DFT results

- KVN2 [Fd-3m]: SG4 shear modulus (Hill average) 31.65 GPa, Young's modulus (Hill average) 86.55 GPa, elastic constant C11 132.3 GPa, elastic constant C12 96.85 GPa, elastic constant C44 46.60 GPa
- WCo7 [I4/mmm]: r²SCAN density of states within about 0.2 eV of the Fermi level 0.938 states/eV per atom, spin polarisation near the Fermi level -43.70 %, largest spin moment on one atom 2.030 μB
- Y2SeO6 [I-42m], -3% biaxial strain in the (110) plane: HSE06+BSE binding energy of the lowest direct exciton 1.078 eV, refractive index at 589 nm with excitons 1.978
- CoTiSi [#189], [11-20]–[0001] shear strain: +2.25%: vdW-DF-cx density of states within about 0.2 eV of the Fermi level 0.716 states/eV per atom
- L12 SnNi₃, uniaxially strained by -2.4% along [001]: r²SCAN calculated band gap 0.00 eV; vs experimental value: unstrained SnNi3 (P63/mmc): band gap 0 eV (metallic, no gap)
- lanthanum(III) fluoride [#194], uniaxially strained by +2% along [0001]: GW (G₀W₀@PBEsol) calculated smallest direct gap 10.72 eV, median energy of the optical transitions 16.16 eV; vs experimental value: unstrained LaF3 (P-3c1): band gap 10.0 eV (approximate value)
- EuCuAs [P-62m]: BEEF-vdW (remark: doubtful: it includes the strain energy of another functional's geometry) energy of formation -0.69 eV/atom
- FeSi [Pm-3m]: vdW-DF3-opt2 calculated band gap 0.00 eV; vs experimental value: FeSi (ε, B20, P213): band gap 0.06 eV
- hexagonal lanthanum oxysulphide: GGA-PBEsol (remark: without LO-TO splitting) top optical phonon 404 cm-1
- GaAlAg₂GeO₆ [#5]: MACE-MPA-0 (machine-learned potential) energy of formation -1.72 eV/atom
- Fe2Co5Ni5 [C2/m]: PET-OMat-S (machine-learned potential) shear modulus (Hill average) 86.40 GPa, Young's modulus (Hill average) 223.7 GPa, Poisson's ratio (Hill average) 0.294, longitudinal speed of sound in a polycrystal 5.791 km/s, transverse speed of sound in a polycrystal 3.126 km/s, elastic Debye temperature 467.8 K
- Y3Co2Pb3 [C2/m]: r²SCAN density 8.915 g/cm³, mean distance to the nearest neighbour 2.785 Å, lattice constant a 17.21 Å, lattice constant b 4.330 Å, lattice constant c 5.112 Å, β of the conventional cell 100.2 °